Crystal	Space group	System	measured	Theory	Remark	Result
Li1 Lu1 O2	P63/mmc	-	-	DFT (r2SCAN)	-	calculated min. direct gap 3.273 eV
MgCd3Zn2Se6	Cm	-1.5% biaxial strain in the (001) plane, other dimensions held	-	DFT (r2SCAN)	-	⟨dNN⟩ 2.502 angstrom; minimum first-shell distance around Mg 2.523 angstrom; maximum distance from Mg to its first-shell neighbors 2.600 angstrom
ordered Mg0.4Hg0.6Se	I-4m2	-	-	WC	-	reciprocal of the direction-averaged inverse hole effective mass 0.158 m_0
In7 Te1	Fm-3m	uniaxially strained by +1.5% along [110], zero transverse strain	-	DFT (r2SCAN)	doubtful: the k-mesh, or the interpolation on it, may be too coarse	DOS within ~0.2 eV of EF 0.353 states/eV per atom; strain energy per atom 0.986 meV per atom; stress along the uniaxial loading direction (positive for tension) 0.783 GPa
Ga6 Pt1 Sr1	P4/mmm	-	-	MACE-MPA-0 (machine-learned potential)	without LO-TO splitting	highest-frequency Γ mode without LO–TO splitting 213 cm-1
1T-SnSe2	P-3m1	-	formation enthalpy = -124.7 kJ/mol, or -0.4308 eV/atom (298 K)	optB88-vdW	-	ΔEf -0.34 eV atom⁻¹
Al3 Cu3 Ni2 Pd4	P3m1	with the lattice vectors of Ni2Pd4Cu3Sn3	-	DFT (LDA)	-	DOS within ~0.4 eV of EF 0.616 states/eV per atom
O6 Sr1 Ta2	P-31m	+1.2% (10-10) biaxial strain	unstrained O6 Sr1 Ta2 (Pnma): volume = 13.12 Å³/atom (diffraction)	MS0	-	V/N 14.8 A^3/atom
C6H6N2O2Te	P-1	at a pressure of 0.5 GPa	-	r2SCAN+D3(BJ)	-	unit-cell edge length a 4.844 angstrom; b-axis length 6.020 angstrom; unit-cell parameter c 12.97 angstrom; crystal density 2.369 g/cm³; ⟨dNN⟩ 1.184 angstrom; minimum first-shell distance around C 1.080 angstrom
Hf2 P2 Pd1 Ru1	Ama2	-	-	r2SCANh	-	calculated band gap 1.52 eV
Fe1 Nb2 S6	Cm	-1.6% [010] uniaxial strain	-	HSE06+D3	-	electron effective mass 0.77 m_0
C12H8N2O4	P-1	-	-	HSEsol	-	electron effective mass 0.94 m_0
Ag1 Cu2 P1 Se4	I-42m	-	-	DFT (PBEsol)	-	V/N 21.2 A^3/atom
Au6 Bi1 Cd1	Pmm2	-	-	DFT (PBEsol)	-	minimum optical phonon frequency ω_min at the Γ point (imaginary modes negative) 29.70 cm-1
Cu3 Mo3 Rh2	R32	-	-	DFT (PBEsol)	-	ΔEf 0.16 eV atom⁻¹
Ge2 Ru1	P4/mmm	-	-	SCAN	-	DOS within ~0.2 eV of EF 0.187 states/eV per atom; average Fermi velocity 3.243 10⁵ m/s
C16H28CuN2O2	C2/c	-0.75% biaxial strain in the (100) plane	-	Hartree-Fock	-	calculated band gap 10.70 eV
Ca1 Mg1 P4 Pb2	I-42m	-	-	AM05	doubtful: it includes the strain energy of another functional's geometry	energy relative to the I-4 ordering 24.59 meV per atom
Mg1 O4	P2/m	-	-	r2SCAN+D3(BJ)	doubtful: a missing or small moment may come from starting with too little spin, or none	DOS within ~0.2 eV of EF 0.359 states/eV per atom
LaYNi4Ga2	P-6m2	-	-	mBEEF	-	calculated band gap 0.00 eV
H4 O2 S1 Se1 Si2	Pc	-	-	HISS	-	calculated band gap 4.91 eV
Li2 Pb1 S2 Se2 Sn1	P2	+1.5% (001) biaxial strain	-	hybrid DFT (HSE06)	-	V/N 24.5 A^3/atom
In2CrTeO8	Cmmm	-	-	DFT (r2SCAN)	-	V/N 11.8 A^3/atom
Mg2HgMnTe4	P3m1	-	-	DFT (PBEsol)	not the ground state	net magnetic moment μ 0.62 μ_B/atom
Ag2 Be1 S1 Sn1 Te3	P1	-	-	hybrid DFT (HSE06)	-	unit-cell edge length a 6.134 angstrom; b-axis length 6.272 angstrom; unit-cell parameter c 7.174 angstrom; crystal density 5.663 g/cm³; ⟨dNN⟩ 2.402 angstrom
TiOsFeAl	F-43m	+3.6% biaxial strain in the (001) plane, other dimensions held	-	PBEsol+DMFT	-	largest persistent d-electron local moment in the paramagnet 0.826 Bohr magnetons; max. instantaneous d moment 1.919 Bohr magnetons; quasiparticle mass enhancement 1.663
Be1 Ge1 Te4 Tl2	Fmm2	-	-	PET-MAD-S 1.6 (machine-learned potential)	-	frequency of the highest optical mode at Γ in the computed cell 419.6 cm-1; ΔE relative to the I-42m ordered structure (100% unlike pairs) 17.12 meV per atom
Cd2 Ge2 O7 Zn1	P-421m	-	-	hybrid DFT (HSE06)	-	calculated band gap 2.97 eV
Co5 Fe2 Ni5	C2/m	+1% biaxial strain in (010), no Poisson relaxation	-	hybrid DFT (HSE06)	-	net magnetic moment μ 1.66 μ_B/atom
Al3 La1 O9 Y2	Cm	-	-	mBJ	-	calculated min. direct gap 3.588 eV
O12 Si1 Sn1 W2 Zn2	P-3	-	-	DFT (PBEsol)	-	calculated min. direct gap 2.542 eV
POCl3	Pmn21	-	POCl3 (phase not stated): formation enthalpy = -628.9 kJ/mol (298 K)	r2SCAN+D4	doubtful: it includes the strain energy of another functional's geometry	ΔEf -1.24 eV atom⁻¹